Simulation summary

formula, space group, case, measured, method, remark, result
Ga8Se5S3, P3m1, +2% biaxial strain in the (0001) plane, -, LDA, -, calculated lowest direct band-gap energy E_dir 0.535 eV
Pb₃Cd₂S₅, C2/m, -, -, HSE06, -, calculated lowest direct band-gap energy E_dir 1.887 eV
cubic Mg₂Si, -, -, "smallest direct gap = 2.1 eV (fluorite, Γ15 to Γ1 transition, from optical spectra)", GW (G₀W₀@PBEsol), -, calculated lowest direct band-gap energy E_dir 2.402 eV
alpha-AgGaO₂, -, +2.25% biaxial strain in the (0001) plane, "unstrained AgGaO2 (β, cristobalite structure, Pna21): band gap = 2.18 eV", TPSSh, -, calculated lowest direct band-gap energy E_dir 2.769 eV; strain energy 10.38 meV atom⁻¹; average of the two in-plane principal stresses (tension taken as positive) 6.238 GPa
MgSbTe₂I, C2/m, -, -, DSH, -, calculated lowest direct band-gap energy E_dir 1.929 eV
HfGeN₂O, Cc, -0.5% biaxial strain in the (001) plane, -, GW (G₀W₀@r2SCAN), -, calculated lowest direct band-gap energy E_dir 4.917 eV
BeZn₂SeTe₂, P3m1, -, -, TPSSh, -, calculated lowest direct band-gap energy E_dir 1.691 eV
Rb₂CdTiO₄, I4̄, -, -, HSE06, -, calculated lowest direct band-gap energy E_dir 4.732 eV; polycrystalline shear modulus in the Voigt-Reuss-Hill approximation 14.75 GPa; Young's modulus (Voigt–Reuss–Hill average) 39.96 GPa; C11 95.47 GPa; C12 29.56 GPa; C13 43.43 GPa
C₇H₃ClN₂O₂, P1̄, at 4.5 GPa, -, HSE06+D3(BJ), -, calculated lowest direct band-gap energy E_dir 3.429 eV
MgGeO₃, P2₁/m, at 4 GPa, "MgGeO3 (Pbca) at ambient pressure: optical gap = 5.68 eV (polycrystal, 295 K, diffuse reflectance)", HSE06+D3, -, calculated lowest direct band-gap energy E_dir 5.354 eV
SnZnTe₂, P3m1, -, -, B1WC, doubtful, calculated lowest direct band-gap energy E_dir 0.679 eV
CeNF, R-3m, +5.4% shear strain between [1-100] and [0001], -, revM06, -, calculated lowest direct band-gap energy E_dir 4.359 eV
Y4GaScN6, C2/m, -, -, evGW0@r2SCAN, -, calculated lowest direct band-gap energy E_dir 2.139 eV
Al2B6N5P3, P3m1, "+2% uniaxial strain along [1-100], other dimensions held", -, r2SCAN0, -, calculated lowest direct band-gap energy E_dir 2.532 eV; median photon energy of the optical transitions 9.259 eV
ZrSiO₄, I4₁/amd, -1% biaxial strain in the (110) plane, -, HSEsol, -, calculated lowest direct band-gap energy E_dir 6.728 eV
C₄H₄GaI₃N₂, P1̄, -2.4% biaxial strain in the (010) plane, -, HISS+SOC, -, calculated lowest direct band-gap energy E_dir 3.519 eV
Sr₂AlNbO₆, Fm3̄m, +0.75% biaxial strain in the (111) plane, -, HISS, -, calculated lowest direct band-gap energy E_dir 5.361 eV; strain energy 1.715 meV atom⁻¹; average of the two in-plane principal stresses (tension taken as positive) 3.128 GPa
alpha-Zn3P2, P42/nmc, -, band gap = 1.5 eV, GW (G₀W₀@r2SCAN), -, calculated lowest direct band-gap energy E_dir 0.989 eV
C9H4Cl3IO, P-1, -, -, HSE06+D3(BJ), -, calculated lowest direct band-gap energy E_dir 4.448 eV; directionally averaged hole effective mass (harmonic mean) 2.372 m₀
La₃CuSnSe₇, P6₃, -, -, r2SCANh, -, calculated lowest direct band-gap energy E_dir 2.291 eV
ZnSb₂O₆, C2/m, at 20 GPa, "ZnSb2O6 (P42/mnm) at ambient pressure: band gap = 3.31 eV (single crystal, 295 K, UV-vis absorption edge)", PBEsol, -, calculated lowest direct band-gap energy E_dir 1.292 eV
cinnabar (HgS), -, -0.75% biaxial strain in the (11-20) plane, "unstrained HgS (α (cinnabar), P3121): band gap = 2.03 eV (298 K, direct)", r2SCANh, -, calculated lowest direct band-gap energy E_dir 2.527 eV
La₃YLu₂O₉, P3m1, "+1.5% uniaxial strain along [0001], other dimensions held", -, HSE06, -, calculated lowest direct band-gap energy E_dir 5.555 eV; strain energy 1.412 meV atom⁻¹; uniaxial stress (tension positive) 2.291 GPa
NaNCO, R3m, -2.4% biaxial strain in the (0001) plane, -, LDA, -, calculated lowest direct band-gap energy E_dir 4.521 eV
PbCdS₂, I4̄2d, on the lattice of PbZnS2, -, HSE06, -, calculated lowest direct band-gap energy E_dir 2.386 eV; directionally averaged hole effective mass (harmonic mean) 0.562 m₀
YWN3, C2/c, at 7.5 GPa, -, HSE06, -, calculated lowest direct band-gap energy E_dir 3.550 eV
Ti₃N₄, Pnma, -, -, PBEsol, doubtful: the gap is so narrow that the bands may be crossed or inverted, calculated lowest direct band-gap energy E_dir 0.085 eV
Pb₇S₃SeTe₃, R3m, -1.5% biaxial strain in the (10-10) plane, -, PBEsol, doubtful: the gap is so narrow that the bands may be crossed or inverted, calculated lowest direct band-gap energy E_dir 0.207 eV
CuAgGa₄As₂Te₄, C222, at 8 GPa, -, r2SCAN, -, calculated lowest direct band-gap energy E_dir 0.739 eV
wurtzite CdTe, P63mc, +3% shear strain between [0001] and [11-20], "CdTe (wurtzite, P63mc): band gap = 1.53 eV (nanostructure, micro-photoluminescence)", SCAN+rVV10, -, calculated lowest direct band-gap energy E_dir 0.972 eV
K₂TiBr₄I₂, C2/m, at 6 GPa, -, HSE06, -, calculated lowest direct band-gap energy E_dir 1.998 eV
CsNaCd2Sb2, P-3m1, -3% uniaxial strain along [1-100], -, r2SCAN, doubtful: the gap is so narrow that the bands may be crossed or inverted, calculated lowest direct band-gap energy E_dir 0.142 eV